Simulation summary

At the non-SCC DFTB (tight binding) level, high quartz (SiO2) (-0.75% uniaxial strain along [0001]) shows an energy relative to the unstrained cell of 0.225 meV/atom and a uniaxial stress, positive in tension of -0.723 GPa.
At the SevenNet-0 (machine-learned potential) level, HgZnSn2O6 (R3) shows a bulk modulus of 120 GPa.
At the PBEsol level, MgHfTiO5 (Amm2) (remark: doubtful) shows an electron effective mass of 2.99 m_e.
According to PET-OMat-S (machine-learned potential), Sr3CdFe2O6 (C2/m, No. 12) (+0.8% biaxial strain in the (100) plane) has a volume of 15.0 Å³/atom.
At the PBEsol level, Cs2NaI3 (P-3m1, No. 164) shows an electron effective mass of 0.32 m_e.
At the PBEsol level, wurtzite GaAs (P63mc) shows a volume of 23.2 Å³/atom. Experimentally, GaAs (F-43m) has a volume of 22.59 Å³/atom (diffraction).
At the EAM (force field) level, CsCl-type MgPd (+2% uniaxial strain along [001]) shows a lowest optical phonon at the zone centre (negative if imaginary) of 275.4 cm⁻¹.
At the PBE level, vacancy-ordered double perovskite Rb2PtBr6 (Fm-3m, No. 225) (remark: without LO-TO splitting) shows a highest zone-center phonon of 222 cm-1.
According to PBE, FeNiB2 (I-4m2, No. 119) has a magnetic moment of 0.27 μB/atom.
According to rSCAN, Sr2HfSnSe6 (P4/mmm) (at 2.5 GPa) has a density of states within about 0.2 eV of the Fermi level of 0.278 states/eV per atom.
According to PBE, vacancy-ordered double perovskite Rb2TeCl6 has a lattice constant a of 10.57 Å, a density of 2.876 g/cm³ and a mean distance to the nearest neighbour of 2.833 Å. In experiments on it, a = 10.257 Å (K2PtCl6 type, 298 K, X-ray powder diffraction) and the density is 3.146 g/cm³.
According to PBEsol, Ga2AlN3 (P3m1, No. 156) (+4.5% biaxial strain in the (0001) plane, other dimensions held) (remark: without LO-TO splitting) has a highest zone-center phonon of 695 cm-1.
At the PBE level, Y2Al2GeSi (C2/m) shows a lattice constant a of 15.50 Å, a lattice constant b of 4.036 Å, a lattice constant c of 10.40 Å, a density of 4.576 g/cm³, a mean distance to the nearest neighbour of 2.769 Å and a β of the conventional cell of 132.1 °.
According to PBEsol, NiCuAl (I4mm, No. 107) (remark: without LO-TO splitting) has a highest zone-center phonon of 313 cm-1.
At the LDA level, a free-standing 2D crystal of GePH6F (remark: doubtful) shows an electron affinity of 3.13 eV.
At the PBEsol level, MgY2GeO6 (P4/mmm, No. 123) shows a volume of 10.7 Å³/atom.